First-principles data

At the r²SCAN+rVV10 level, PuAgFrSe3 (space group No. 63) shows a cell volume per atom of 30.6 Å3/atom.

Experiment gives Pt3Pu5 (P63/mcm) a volume of 23.74 Å³/atom (diffraction). According to r2SCAN, Pt3Pu5 (space group No. 193) has a cell volume per atom of 24.2 Å3/atom.